- LaYAg2O2 in Imma: HSE06 hybrid DFT calculated bandgap 0.0 eV
- Co2Cu2Al in I4/mmm: r2SCAN meta-GGA (remark: doubtful: it relaxed to a cell whose proportions differ from the given one's by over 8%) calculated bandgap 0.0 eV
- Ga2SeS in P-3m1: HSE06@PBE calculated bandgap 2.1 eV
- monoclinic ZrO2 in P21/c, (110) surface, 7.3 Å film: HSE06 hybrid DFT calculated bandgap 5.4 eV; vs experiment: bulk ZrO2 (P21/c): band gap = 5.5 eV
- Sc4Pd2AuIn in R-3m: SCAN+rVV10 calculated bandgap 0.0 eV
- (010)-oriented RaAg2SnS4 surface in I222, 10.8 Å thick film: HSE06 hybrid DFT calculated bandgap 2.3 eV
- Ti6MoCu in I4/mmm: DFT-LDA calculated bandgap 0.0 eV
- Ni5Al in Pmmn: HSE06 hybrid DFT calculated bandgap 0.0 eV
- Hf2NiGeSi, thin film exposing the (010) face, approximately 8 Å thick, indexed in the unit cell of the ordered structure: HSE06 hybrid DFT calculated bandgap 0.0 eV
- TlO3Cl in R3m, (11-20) surface, 8.9 Å film: GW (G0W0@r2SCAN) calculated bandgap 7.0 eV
- SnS2 in R-3m: r2SCAN+D3(BJ) calculated bandgap 1.7 eV; vs experiment: SnS2 (hexagonal, P-3m1): band gap = 2.3 eV
- (001)-oriented Nb2Sn surface in I4/mmm, 9.1 Å thick film: HISS calculated bandgap 0.0 eV
- TiVIn in I4mm: r2SCAN meta-GGA calculated bandgap 0.0 eV
- Ba6Sr5Mg in C2/m: HSE06 hybrid DFT calculated bandgap 0.0 eV
- In2BiO5 in C2/c: HSEsol+SOC (remark: doubtful: the cells may differ in a second way, such as a distortion that only some of them made, so their differences needn't come from the stated change) calculated bandgap 0.0 eV
- (100)-oriented ordered Ga0.2Al0.8P0.4As0.6 surface in I-4m2, 5.9 Å thick film: HISS calculated bandgap 1.2 eV
- Y2Al3Si2 in C2/m: WC calculated bandgap 0.0 eV
- (10-10)-oriented Mg3Y2Cu surface in P6_3/mmc, 5.1 Å thick film: GGA-PBEsol calculated bandgap 0.0 eV
- (010)-oriented Nb3AsP2 surface in Fdd2, 3.6 Å thick film: HSE06 hybrid DFT calculated bandgap 0.0 eV
- K4As3PH4 in P1: GGA-PBEsol calculated bandgap 1.4 eV
- ordered Hf0.5Zr0.5Se3 in P-1: HSEsol calculated bandgap 1.0 eV
- (010)-oriented CaHOAt surface in C2/m, 10.4 Å thick film: r2SCAN meta-GGA calculated bandgap 3.7 eV
- CaLa2Ir, thin film exposing the (11-20) face, approximately 8 Å thick, indexed in the unit cell of the ordered structure: r2SCAN meta-GGA calculated bandgap 0.0 eV
- (111)-oriented La6CSb2 surface in Fm-3m, 17.3 Å thick film: r2SCAN meta-GGA calculated bandgap 0.0 eV